Co₄Ge₇Ti₄ (I4/mmm); r2SCAN; bulk modulus 173 GPa
C₂Nb₂V (C2/m); r2SCAN; bulk modulus 235 GPa
O₄PaY (I4₁/amd); r2SCAN; bulk modulus 210 GPa
Cl₂Nd₂O₈Zr₃ (Pbcn); r²SCAN+rVV10; bulk modulus 73 GPa
LuNi5 (P6/mmm); r2SCAN; bulk modulus 173 GPa
Ir₂SiY₂ (C2/c); r2SCAN; bulk modulus 132 GPa
ilmenite-type ZnSiO3 (R-3); r2SCAN; bulk modulus 215 GPa [lab value: bulk modulus 216 GPa (ilmenite, static compression XRD)]
As₂GeTe₄ (R3̄m); r2SCAN; bulk modulus 27 GPa
Sc4SeS3 (Cmmm); r2SCAN; bulk modulus 100 GPa
GaO₆Y₃ (Cmc2₁); r2SCAN; bulk modulus 150 GPa
HfNiY (Cmcm); r2SCAN; bulk modulus 81 GPa
O₃SiSr (P1̄); r2SCAN; bulk modulus 74 GPa [lab value: O3SiSr (Pm-3m): bulk modulus 211 GPa (diamond-anvil cell P-V data)]
skutterudite CoP₃; r2SCAN; bulk modulus 158 GPa [lab value: bulk modulus 152 GPa (skutterudite)]
In2Te2S (R3m); r²SCAN+rVV10; bulk modulus 28 GPa
Ti4As3 (I-43d); PBEsol; bulk modulus 146 GPa
AgF₆Sn (P1̄); r2SCAN; bulk modulus 23 GPa
HfN₅Ti₅ (C2/m); r2SCAN; bulk modulus 248 GPa
Hf₈MnTe₆ (Pmmn); r²SCAN+rVV10; bulk modulus 68 GPa
DyGaGe₅Mn₆ (P6̄m2); r2SCAN; bulk modulus 85 GPa
rhombohedral Ca3SiO5 (R3m); r2SCAN; bulk modulus 109 GPa
half-Heusler PtSbSc (F4̄3m); r2SCAN; bulk modulus 124 GPa
O₈Si₂V₃ (Pc); r²SCAN+U; bulk modulus 186 GPa
Ni2GaGe (P21/m); r²SCAN+rVV10; bulk modulus 150 GPa
pyrochlore O₇Ti₂Y₂ (Fd3̄m); r2SCAN; bulk modulus 204 GPa [lab value: bulk modulus 204 GPa (high-pressure X-ray diffraction)]
La₂RhSi₃ (P6/mmm); r2SCAN; bulk modulus 100 GPa
Al₂Mg₂S₃Te₂ (P3̄m1); r2SCAN; bulk modulus 26 GPa
Sc3GaO6 (R-3); r2SCAN; bulk modulus 190 GPa
Mn₃Sb (P6₃/mmc); r2SCAN; bulk modulus 65 GPa
Ba₂O₈Ti₃ (C2/c); r²SCAN+U; bulk modulus 96 GPa
Al₃MnPd₄ (R3̄m); r2SCAN; bulk modulus 161 GPa
AuBaO₂ (C2/m); r2SCAN; bulk modulus 82 GPa
LiNiSn (Pnma); r2SCAN; bulk modulus 56 GPa